Calculated properties

When TaSe2 (1T, commensurate CDW (star-of-David), triclinic AC stacking, P-1) is measured, the Debye temperature is 206 K (single crystal, calorimetric, specific heat). We ran r2SCAN+rVV10 on 4Hc-TaSe2 [P63mc] (remark: metallic, and in good metals electrons carry most of the heat) and found that its B/G is 1.65, its longitudinal acoustic velocity is 3.16 km s⁻¹, its speed of sound (transverse waves) is 1.83 km s⁻¹, its mean acoustic wave velocity is 2.03 km s⁻¹, its Debye temperature is 215 K and its minimum lattice thermal conductivity is 0.48 W/m·K.

We ran r2SCAN on Y4FeGa [P-1] and found that its bulk modulus B is 48 GPa.